Calculated properties

WC run on AgIn2AlF6 (space group No. 225) finished: effective mass of electrons = 0.54 m0
GGA-PBEsol run on Hg3S2Se (space group Immm) finished: bulk modulus B_0 = 78 GPa
GGA-PBEsol run on RuNi2Zn3 (space group No. 123) finished: lowest zone-centre optic mode frequency (negative when imaginary) = 123.0 cm-1
GGA-PBEsol run on Ga2CS (space group No. 115) finished: lowest zone-centre optic mode frequency (negative when imaginary) = 145.4 cm-1, mean electronic dielectric constant ε_∞ = 8.237, lattice thermal conductivity at room temperature, averaged over x, y and z = 44.77 W/m-K, in-plane (⊥ c) lattice thermal conductivity at room temperature = 50.70 W/m-K, c-axis lattice thermal conductivity at room temperature = 32.89 W/m-K, average κ_L at room temperature (isotopically pure) = 47.04 W/m-K
GGA-PBEsol run on BiCuSeO (space group P4/nmm), at 12 GPa finished: a = 3.816 angstrom, lattice parameter c = 8.341 angstrom, density = 10.05 g/cc, average distance from each atom to its closest neighbor = 2.352 angstrom, d_min(Se–first shell) = 2.422 angstrom, maximum distance from Se to its first-shell neighbors = 2.422 angstrom; vs lab value: BiCuSeO (P4/nmm) at ambient pressure: a = 3.929, c = 8.929 Å (powder XRD); BiCuSeO (P4/nmm) at ambient pressure: density = 8.9 g/cm³ (298 K, theoretical density from unit cell)
r2SCAN+D3(BJ) run on RhScAl2S6 (space group R-3) finished: mean electronic dielectric constant ε_∞ = 9.906, orientationally averaged refractive index in the long-wavelength limit = 3.147
GGA-PBEsol run on Mg4ZnS2Te3 (space group No. 160) finished: computed direct gap E_g,dir = 1.280 eV
r²SCAN run on In2S2Se (space group No. 109) finished: lowest zone-centre optic mode frequency (negative when imaginary) = 36.55 cm-1, lattice thermal conductivity at room temperature, averaged over x, y and z = 1.700 W/m-K, in-plane (⊥ c) lattice thermal conductivity at room temperature = 1.755 W/m-K, c-axis lattice thermal conductivity at room temperature = 1.592 W/m-K, average κ_L at room temperature (isotopically pure) = 1.708 W/m-K
WC run on TaV3Si2C2 (space group P3m1), on the lattice of TaV3Ga2C2 finished: electronic density of states near the Fermi level (within about 0.2 eV) = 0.720 states/eV per atom
PBEsol+D3(BJ) run on HgTe (mercury telluride) (space group No. 136), +1.5% equibiaxial strain in (001) finished: computed electronic band gap = 0.00 eV; vs lab value: unstrained HgTe (F-43m): band gap = 0.0 eV (300 K)
PET-MAD-S 1.6 (machine-learned potential) run on Ga5N4As (space group No. 160) finished: heat of formation = -0.42 eV/atom
HSE run on HfZn3Ga3 (space group No. 166) finished: electronic density of states near the Fermi level (within about 0.2 eV) = 0.215 states/eV per atom
MACE-MPA-0 (machine-learned potential) run on Bi3SbO8 (space group No. 2) finished: Hill shear modulus = 47.30 GPa, E_VRH = 121.3 GPa, highest Gamma-point phonon wavenumber of the calculated cell = 668.8 cm-1, mixing enthalpy with respect to C2/c BiO2 and C2/c SbO2 = -101.4 meV atom⁻¹, polycrystalline Poisson's ratio ν (Hill average) = 0.282, polycrystalline longitudinal sound velocity = 4.395 km s⁻¹
r2SCAN+rVV10 run on PbSi5C6 (space group No. 25) (remark: doubtful) finished: effective mass of electrons = 0.39 m0
HSE run on AuPt2Sn (space group No. 123) finished: elastic stiffness constant C13 = 164.6 GPa, elastic stiffness constant C33 = 243.6 GPa, elastic stiffness constant C44 = 23.37 GPa, polycrystalline Poisson's ratio ν (Hill average) = 0.422, polycrystalline longitudinal sound velocity = 3.645 km s⁻¹, v_t (polycrystal) = 1.336 km s⁻¹
HISS run on Sr2CaAu (space group P4mm) (remark: doubtful) finished: average Fermi velocity = 3.424 10⁵ m/s
GGA-PBEsol run on SrTlGaP2 (space group C2/m) (remark: doubtful: it relaxed to a cell whose proportions differ from the given one's by over 8%) finished: atomic volume = 24.4 Å3/atom
GGA-PBEsol run on Hf3TaC2N2 (space group No. 123), in the Hf3ZrC2N2 lattice finished: electronic density of states near the Fermi level (within about 0.2 eV) = 0.299 states/eV per atom
r2SCAN+D3(BJ) run on SrCa5Ga4As8 (space group No. 5) finished: effective mass of electrons = 0.35 m0
HSE run on Ca2Pt3Rh (space group No. 166) finished: lowest zone-centre optic mode frequency (negative when imaginary) = 76.54 cm-1
GGA-PBEsol run on Mg2LaTaSe6 (space group No. 148) finished: bulk modulus B_0 = 52 GPa
HSE run on LaPdAu2 (space group No. 160) finished: heat of formation = -0.74 eV/atom
MN15-L run on LaCr2Ge2C (space group No. 123) finished: electronic density of states near the Fermi level (within about 0.4 eV) = 0.502 states/eV per atom, spin polarization ratio near the Fermi energy = 64.61 %, highest spin magnetic moment among all atomic sites = 2.783 μB
DFT-LDA run on ZrTiF6 (space group No. 225) (remark: not the ground state; doubtful: it includes the strain energy of another functional's geometry) finished: heat of formation = -3.58 eV/atom
r²SCAN run on CsVTe2 (space group C2/c) finished: heat of formation = -0.86 eV/atom
r2SCANh run on NaAlS2 (space group No. 115) finished: atomic volume = 22.6 Å3/atom
r²SCAN run on Na3TaS4 (sodium tetrathiotantalate) (space group No. 215) finished: heat of formation = -1.30 eV/atom
SCAN+rVV10 run on KAgZrF6 (space group P312), at 10 GPa finished: atomic volume = 14.0 Å3/atom
DD-PBE0 run on ZnGa2SeSTe2 (space group No. 1), -2% equibiaxial strain in (100) finished: computed direct gap E_g,dir = 2.054 eV
HISS run on LaScGa2 (space group P4/mmm), +0.5% uniaxial strain along [001] finished: lowest zone-centre optic mode frequency (negative when imaginary) = 86.03 cm-1
rev-vdW-DF2 run on LaCo2Ge2 (space group No. 139) finished: atomic volume = 17.3 Å3/atom
SevenNet-0 (machine-learned potential) run on Hf2TiRu3Fe3Sn3 (space group Imm2) finished: lowest zone-centre optic mode frequency (negative when imaginary) = 36.81 cm-1